DFT results

A Cl dopant on a C site (next to 3 Mo and 3 Zr) in Zr₂Mo₂C₃ (space group #2) (on 1 of 15 sublattice sites) was studied in GGA-PBEsol, where its substitution energy equals 2.31 eV. The (100) surface of In4Sn (space group P4/nbm) (12.9 Å film) was studied in HSE (remark: doubtful), where its DOS within ~0.2 eV of EF equals 0.435 states/eV per atom. Within LDA, Mn₂NiAl₃(101) surface (space group #123) (8.0 Å slab) is found to have a WF of 3.96 eV. Within r2SCAN+D3(BJ)-ATM, neutral antisite In on the Ga sublattice (site 2 of 2) in In₃Ga₂Al₂P₇ (space group #160) (42-atom supercell, referenced to the pure elements) (remark: doubtful: it includes the strain energy of another functional's geometry) is found to have a ΔEf of 0.16 eV. Pt₅Pd₂Zn (space group #12) was studied in r²SCAN, where its unit-cell edge length a equals 5.510 angstrom, its cell parameter along the b axis equals 5.510 angstrom and its unit-cell parameter c equals 8.327 angstrom. ordered Sc₀.₅Ga₀.₅N (space group #166) was studied in sX-LDA, where its calculated energy gap equals 2.38 eV. Within GGA-PBEsol, a Mo dopant on a vanadium site in VRh₃ (space group #221) (on 1 of 8 sublattice sites) is found to have a substitution energy of 0.65 eV. A Fe dopant on a Cu site in Cu3Au-type PtCu₃ (on 1 of 24 sublattice sites) was studied in LDA+SOC, where its DOS within ~0.4 eV of EF equals 0.490 states/eV per atom, its net spin magnetic moment per cell equals 3.837 μB, its maximum local spin moment equals 2.958 μB and its maximum absolute site-resolved orbital moment m_orb equals 0.032 μB. Within r2SCAN+SOC, a Ge dopant on a Bi site in Ti₆PdBi (space group #200) (on 1 of 4 sublattice sites) is found to have a DOS within ~0.4 eV of EF of 1.039 states/eV per atom. A (110) film of Ir2Co (about 9 Å thick ({100} on the underlying cubic axes), with Fe for the outermost Co) was studied in GGA-PBEsol, where its WF equals 5.38 eV. In experiments on bulk Cu2HgSnS4 (I-42m), the band gap is 0.9 eV (powder, diffuse reflectance). The (110) surface of Cu2HgSnS4 (space group Pmn21) (10.1 Å film) was studied in N12, where its calculated energy gap equals 0.58 eV. Cr2Pd5Pt (space group I4/mmm) was studied in r²SCAN (remark: not the ground state), where its atomic volume equals 14.7 Å3/atom. Within r2SCAN+rVV10, the (010) surface of ZrTi2GeO8 (space group Cmm2) (9.9 Å film) is found to have a CBM depth below vacuum of 5.86 eV. BaMg₂InGa (space group #107) was studied in HSEsol, where its DOS within ~0.4 eV of EF equals 0.432 states/eV per atom. Within GGA-PBEsol, Mg₂CdSe₃(010) surface (space group #9) (6.3 Å slab) is found to have a γ_surf of 0.46 J m-2. Within vdW-DF2, ZnCr₂GeO₆ (space group #146) is found to have a maximum local spin moment of 2.809 μB. ordered Ta₀.₅Nb₀.₅I₃Br (space group #5) was studied in HSE06+D3, where its atomic volume equals 36.1 Å3/atom. Within HSE, a neutral Sn monovacancy in CsSn₂Br₅ (space group #69) (32-atom supercell, referenced to the pure elements) (remark: doubtful: it includes the strain energy of another functional's geometry) is found to have a ΔEf of 1.85 eV. Within optB86b-vdW, a Bi dopant on a Ru site in Ru₂B₃ (space group #194) (on 1 of 16 sublattice sites) is found to have a DOS within ~0.4 eV of EF of 0.310 states/eV per atom. Within GGA-PBEsol, neutral antisite W on the Nb sublattice in Nb₃W₅ (space group #229) (32-atom host supercell, W-rich regime) is found to have a ΔEf of -0.21 eV. The (11-20) surface of IrCo4Ni3 (space group P3m1) (3.8 Å film) was studied in r²SCAN (remark: doubtful: the cell isn't fully relaxed), where its DOS within ~0.2 eV of EF equals 0.964 states/eV per atom, its spin polarization around the Fermi energy equals -50.30 % and its maximum local spin moment equals 2.160 μB. A neutral Li interstitial in MgCd2Zn2O5 (space group I-4m2) (50-atom cell) was studied in r²SCAN, where its maximum host-atom displacement Δr_max equals 0.217 angstrom. Neutral antisite Si on the C sublattice (next to 4 Si) in TiSi₄C₅ (space group #82) (40-atom supercell, referenced to the pure elements) was studied in HSE, where its ΔEf equals 3.04 eV. Within GGA-PBEsol, a neutral Mo-on-W antisite in WMo2Se2Te4 (space group P-6m2) (36-atom cell, from the pure elements) (remark: doubtful: it includes the strain energy of another functional's geometry) is found to have a ΔEf of -0.38 eV. Within r²SCAN, Ti₂VN₃ (space group #11) is found to have a DOS within ~0.4 eV of EF of 0.491 states/eV per atom. CaAuZn₃(110) surface (space group #63) (10.2 Å slab) was studied in r²SCAN, where its γ_surf equals 0.80 J m-2. Pt₇Ag₆(101̄1) surface (space group #166) (9.0 Å slab) was studied in r²SCAN, where its DOS within ~0.2 eV of EF equals 0.531 states/eV per atom. Within LDA, a neutral Hf vacancy (13-fold site) in Hf5Se4 (space group I4/m) (27-atom cell, Hf-rich) (remark: doubtful: it includes the strain energy of another functional's geometry) is found to have a ΔEf of 1.79 eV. CaAg₄Zn₂ (space group #139) was studied in PET-OMat-S (machine-learned potential), where its G_Hill equals 11.01 GPa, its E_Hill equals 31.37 GPa, its single-crystal elastic constant C11 equals 80.58 GPa, its single-crystal elastic constant C12 equals 76.97 GPa, its single-crystal elastic constant C13 equals 48.26 GPa and its single-crystal elastic constant C33 equals 122.2 GPa. SrRuGa(101) surface (space group #129) (11.3 Å slab) was studied in GGA-PBEsol, where its DOS within ~0.2 eV of EF equals 0.604 states/eV per atom. Hf₂PtGe₂ (space group #12) was studied in r²SCAN, where its DOS within ~0.4 eV of EF equals 0.386 states/eV per atom. A Ru dopant on a Ta site in TaSi₂ (space group #151) (on 1 of 9 sublattice sites) was studied in HSE, where its substitution energy equals 0.62 eV.